- IF3 (Cmc21): rev-vdW-DF2 calculated E$_{g}$^dir 1.869 eV
- Mn2CoPt (P4/mmm): TPSS enthalpy of formation -0.21 eV/atom
- Be$_{2}$KBO$_{3}$F$_{2}$ (R32, rhombohedral): DFT-PBEsol lattice parameter along the a axis 4.432 angstrom, lattice constant c 18.80 angstrom, density ρ 2.397 g/cm^3, average nearest-neighbour interatomic distance 1.598 angstrom, shortest F–X distance (X in the first shell) 1.531 angstrom, maximum first-shell F–neighbour separation r$_{max}$ 1.531 angstrom; vs experimental value: a = 4.429 Å (R32 layered structure, 300 K, synchrotron powder XRD), density 2.4 g/cm³ (single crystal)
- CaCdZn$_{2}$O$_{4}$ (calcium cadmium zinc oxide) (Amm2, orthorhombic), +1.5% (010) biaxial strain: DFT-HSE06 calculated band-gap energy 2.29 eV
- ordered Si$_{0.5}$Sn$_{0.5}$ (Pmma, orthorhombic), -0.75% (001) biaxial strain: DFT-PBE lattice parameter along the a axis 4.179 angstrom, unit-cell edge length b 4.268 angstrom, lattice constant c 6.160 angstrom, density ρ 4.437 g/cm^3, average nearest-neighbour interatomic distance 2.533 angstrom, shortest Sn–X distance (X in the first shell) 2.618 angstrom
- NiPS$_{3}$ (C2/m, monoclinic): PBE+D3(BJ) shortest Ni–X distance (X in the first shell) 2.406 angstrom, maximum first-shell Ni–neighbour separation r$_{max}$ 2.410 angstrom
- ScLa2AlO6 (R3): DFT-r2SCAN volume 13.4 Å^3/atom
- monoclinic CrKF$_{3}$, -0.8% (001) biaxial strain: PET-OMat-S (machine-learned potential) strain energy per atom 0.665 meV atom⁻¹, average in-plane stress (tensile positive) -0.874 GPa
- NbWO$_{4}$ (niobium tungsten oxide), freestanding sheet: DFT-PBE DOS within ~0.2 eV of E$_{F}$ 0.332 states/eV per atom
- AuBiSn$_{2}$O$_{6}$ (gold bismuth tin oxide) (Pmm2, orthorhombic): MACE-MPA-0 (machine-learned potential) (remark: without LO-TO splitting) highest phonon wavenumber at q = 0 (without LO–TO splitting) 675 cm-1
- PdHgPb4 (I422): PET-OMat-S (machine-learned potential) softest optical mode frequency at q = 0 (negative if unstable) -36.42 cm-1
- stannite Cu2MnSnS4 (I-42m), +2% biaxial strain in the (110) plane: DFT-PBEsol lattice parameter along the a axis 5.426 angstrom, lattice constant c 10.90 angstrom, density ρ 4.443 g/cm^3, average nearest-neighbour interatomic distance 2.322 angstrom, shortest S–X distance (X in the first shell) 2.288 angstrom, maximum first-shell S–neighbour separation r$_{max}$ 2.473 angstrom; vs experimental value: unstrained Cu2MnSnS4 (tetragonal, I-42m): density 4.38 g/cm³; unstrained Cu2MnSnS4 (I-42m): a = 5.517, c = 10.806 Å (single crystal, 300 K, single-crystal neutron diffraction)